BEEF-vdW gives Pt$_5$LaP [P4/mmm, tetragonal] a mean atomic volume of 18 Å³/atom.
PET-MAD-S 1.6 (machine-learned potential) predicts that Fr2K2OCl2 [I4/mmm] has a mean atomic volume of 34 Å³/atom.
AM05 predicts that IrCr$_2$ [Fd$\bar{3}$m, cubic] has a mean atomic volume of 12 Å³/atom.
r2SCAN+rVV10 gives manganese(II) orthovanadate [P$\bar{1}$, triclinic] a mean atomic volume of 12 Å³/atom. In experiments on Mn3V2O8 (Cmce), the volume is 11.96 Å³/atom (153 K, diffraction).
HISS gives SnGe$_4$C [Imm2, orthorhombic] (at 3 GPa) a mean atomic volume of 19 Å³/atom.
DFT-PBEsol predicts that spinel magnesium indium selenide has a mean atomic volume of 26 Å³/atom.
MS2 gives ZnMgLi$_2$As$_2$ [P$\bar{4}$m2, tetragonal] (1/1 superlattice) a mean atomic volume of 18 Å³/atom.
DFT-PBEsol predicts that Sr2SnO3Se [Ama2] has a mean atomic volume of 20 Å³/atom.
PET-OMAD-S (machine-learned potential) predicts that Al$_2$AgNaS$_2$Te$_2$ [C2, monoclinic] has a mean atomic volume of 26 Å³/atom.
DFT (r2SCAN) gives Pb$_3$SnGe$_8$ [Cm, monoclinic] a mean atomic volume of 28 Å³/atom.
DFT-PBEsol predicts that InB$_4$N$_5$ [I$\bar{4}$m2, tetragonal] has a mean atomic volume of 7 Å³/atom.
hybrid DFT (HSE06) gives MoNbTi$_2$N$_2$ [Imm2, orthorhombic] a mean atomic volume of 12 Å³/atom.
DFT-PBEsol gives TiCo3 [R-3m] a mean atomic volume of 11 Å³/atom. Experiment gives TiCo3 (Pm-3m) a volume of 11.80 Å³/atom (diffraction).
hybrid DFT (HSE06) predicts that Rb2AuF [R-3m] has a mean atomic volume of 32 Å³/atom.
DFT (r2SCAN) gives PdBaSi$_2$ [R$\bar{3}$m, rhombohedral] a mean atomic volume of 23 Å³/atom.
hybrid DFT (HSE06) predicts that CuPt$_8$ [I4/mmm, tetragonal] has a mean atomic volume of 15 Å³/atom.
MACE-MPA-0 (machine-learned potential) gives ZnLaSi [I4$_1$md, tetragonal] a mean atomic volume of 22 Å³/atom.
PET-OMat-S (machine-learned potential) gives ZrCu$_2$P$_2$ [P$\bar{3}$m1, trigonal] (+3% [0001] uniaxial strain) a mean atomic volume of 16 Å³/atom.
DFT (r2SCAN) predicts that Zr3CoPtNiAl3 [P-6] has a mean atomic volume of 16 Å³/atom.
PET-MAD-S 1.6 (machine-learned potential) predicts that PtRuTi$_4$Si$_4$ [C2/m, monoclinic] has a mean atomic volume of 15 Å³/atom.
PET-OMat-S (machine-learned potential) gives TiHfGe$_2$ [P2/m, monoclinic] a mean atomic volume of 18 Å³/atom.
r2SCAN+D3(BJ)-ATM+SOC predicts that Sn3Se4Te2 [P3m1] (at 2 GPa) has a mean atomic volume of 27 Å³/atom.
hybrid DFT (HSE06) predicts that Ti$_2$Se$_3$ [R$\bar{3}$c, rhombohedral] ((0001) in-plane biaxial strain of +0.5%) has a mean atomic volume of 21 Å³/atom.
GFN1-xTB (tight binding) gives Al$_3$GaAs$_3$Sb [R3m, rhombohedral] a mean atomic volume of 23 Å³/atom.